First-principles data

AsIn₆Sb₅ [#99]
functional: HISS
density of states within about 0.4 eV of the Fermi level: 0.333 states/eV per atom

CuSbSr [#194], (11-20) surface plane, 6.7 Å film
functional: HSE06
calculated band gap: 0.98 eV

Ti5MoC4Si2 [P3m1]
functional: r²SCAN+SOC
density of states within about 0.4 eV of the Fermi level: 0.299 states/eV per atom

orthorhombic AgCNS [Pnnm]
functional: r2SCAN
lattice constant a: 6.941 Å
lattice constant b: 11.26 Å
measured: a = 7.043, b = 11.219, c = 4.083 Å (diffraction, on the paper's own axes)

Rb2KNbO4 [I-42m], Ca substituting for K, 1 in 4
functional: r2SCAN
lattice constant a: 5.507 Å
lattice constant c: 12.09 Å
change in volume per atom: -2.347 %

Au₄HfMg₃ [#123], (110) surface plane, 9.1 Å film
functional: r²SCAN+SOC
remark: doubtful: it includes the strain energy of another functional's geometry
surface energy: 1.11 J/m²

Ag₃Al₃Cu [#107], (110) surface plane, 10.5 Å film
functional: HSE06
density of states within about 0.2 eV of the Fermi level: 0.204 states/eV per atom

Au₈Cr [#139]
functional: PET-OMat-S (machine-learned potential)
elastic constant C44: 27.49 GPa
Poisson's ratio (Hill average): 0.428
longitudinal speed of sound in a polycrystal: 2.976 km/s
transverse speed of sound in a polycrystal: 1.056 km/s
elastic Debye temperature: 137.3 K

F₆K₃La [#12], (010) surface plane, 13.3 Å film
functional: SevenNet-l3i5 (machine-learned potential)
surface energy: 0.25 J/m²

Mg₃N₃W [#63], (001) surface plane, 6.6 Å film
functional: PBEsol
work function: 3.41 eV

AlCuMnPt [#216], (110) surface plane, 10.6 Å film
functional: PBEsol
density of states within about 0.2 eV of the Fermi level: 0.456 states/eV per atom
spin polarisation near the Fermi level: -11.13 %
largest spin moment on one atom: 3.901 μB

Ir₆NbW [#187]
functional: HISS
density of states within about 0.4 eV of the Fermi level: 0.329 states/eV per atom

Fe₄Ni₃Pt [#139]
functional: MACE-MPA-0 (machine-learned potential)
bulk modulus: 187 GPa

AgAuIn₂Nb₂ [#38]
functional: HSE06
volume: 18.8 Å³ per atom

Cs2LiFeCl6, (110) film, about 14 Å thick
functional: LDA
remark: not the ground state
ionization potential: 6.12 eV

Hf₃MgPd₄ [#123], point defect V_Hf (q = 0) (site 1 of 3), 32-atom cell, from the pure elements
functional: PBEsol
defect formation energy: 1.65 eV